Computed values

Q: What does DFT-r2SCAN give for La2RhPdZn (space group P21/m)?
A: The mean atomic volume is 23.1 Å3/atom.

Task: estimate the r²SCAN+rVV10 result for La4Sb2O (space group I4/mmm).
Answer: mean atomic volume 28.8 Å3/atom

Task: estimate the DFT-r2SCAN result for CaSc2In2 (space group P4/mbm).
Answer: mean atomic volume 25.2 Å3/atom

Q: What does DFT-r2SCAN give for Cs2NpF8 (space group I4/mmm)?
A: The mean atomic volume is 25.3 Å3/atom.

Task: estimate the DFT-r2SCAN result for YNi3Si2 (space group P63/mmc).
Answer: mean atomic volume 14.2 Å3/atom

Task: estimate the r²SCAN+rVV10 result for Tl2PrPmS4 (space group P2/m).
Answer: mean atomic volume 27.7 Å3/atom

Task: estimate the DFT-r2SCAN result for Sc5Co2PdIn2 (space group P4/mbm).
Answer: mean atomic volume 19.2 Å3/atom

Q: What does r²SCAN+rVV10 give for TlHg2AlBr4 (space group P1)?
A: The mean atomic volume is 32.1 Å3/atom.

Task: estimate the DFT-r2SCAN result for Ca3La3Ni4 (space group Amm2).
Answer: mean atomic volume 24.9 Å3/atom

Q: What does DFT-r2SCAN give for W2Rh4Pt3 (space group C2/m)?
A: The mean atomic volume is 14.7 Å3/atom.

Task: estimate the r²SCAN+rVV10 result for C9H9Br3 (space group P-1).
Answer: mean atomic volume 11.5 Å3/atom
In experiments on it, the volume is 12.10 Å³/atom (226 K, diffraction).

Task: estimate the DFT-r2SCAN result for La8PtGe5 (space group I-4).
Answer: mean atomic volume 29.2 Å3/atom

Q: What does DFT-r2SCAN give for Ca4Rh7Sn6 (space group Im-3m)?
A: The mean atomic volume is 19.8 Å3/atom.

Q: What does r²SCAN+rVV10 give for P2Se (space group Pm)?
A: The mean atomic volume is 24.4 Å3/atom.

Task: estimate the r²SCAN+rVV10 result for GaV4Te8 (space group F-43m).
Answer: mean atomic volume 26.2 Å3/atom

Task: estimate the r²SCAN+U result for Li4Cu3FeO8 (space group R-3m).
Answer: mean atomic volume 8.7 Å3/atom

Q: What does DFT-r2SCAN give for Pd6AuSn (space group P4/mmm)?
A: The mean atomic volume is 15.8 Å3/atom.

Task: estimate the DFT-r2SCAN result for Y2RuAg (space group P4/mmm).
Answer: mean atomic volume 21.4 Å3/atom

Q: What does DFT-r2SCAN give for Cu2Ge (space group P-62m)?
A: The mean atomic volume is 13.1 Å3/atom.

Q: What does DFT-r2SCAN give for Pt2Ga (space group Pmma)?
A: The mean atomic volume is 14.9 Å3/atom.
As measured, it has a volume of 14.74 Å³/atom (diffraction).

Task: estimate the DFT-r2SCAN result for Ca5Zn4Al (space group P4/mmm).
Answer: mean atomic volume 24.6 Å3/atom

Q: What does DFT-r2SCAN give for LaScMg2 (space group Fm-3m)?
A: The mean atomic volume is 27.2 Å3/atom.

Q: What does DFT-r2SCAN give for Co3Ir5 (space group C2/c)?
A: The mean atomic volume is 13.1 Å3/atom.

Task: estimate the DFT-r2SCAN result for Mg4PdIn2 (space group Cmmm).
Answer: mean atomic volume 21.3 Å3/atom

Q: What does DFT-r2SCAN give for Ti6VSn (space group Amm2)?
A: The mean atomic volume is 17.6 Å3/atom.

Q: What does r²SCAN+rVV10 give for Ba12Pt5As (space group C2/m)?
A: The mean atomic volume is 45.8 Å3/atom.

Q: What does DFT-r2SCAN give for Zr3Fe2Cu2P4 (space group P-3m1)?
A: The mean atomic volume is 15.0 Å3/atom.

Q: What does r²SCAN+rVV10 give for Rb2CePu2S6 (space group C2/m)?
A: The mean atomic volume is 30.6 Å3/atom.

Q: What does DFT-r2SCAN give for ErMoC2 (space group Pnma)?
A: The mean atomic volume is 12.7 Å3/atom.

Task: estimate the r²SCAN+rVV10 result for C3H11AlOSi (space group C2/c).
Answer: mean atomic volume 10.1 Å3/atom
In the lab, it shows a volume of 10.78 Å³/atom (diffraction).

Q: What does r²SCAN+U give for Cu3Mn(SeO3)4 (space group P-1)?
A: The mean atomic volume is 11.8 Å3/atom.

Task: estimate the r²SCAN+rVV10 result for Sn3As2Se6 (space group P-3).
Answer: mean atomic volume 27.8 Å3/atom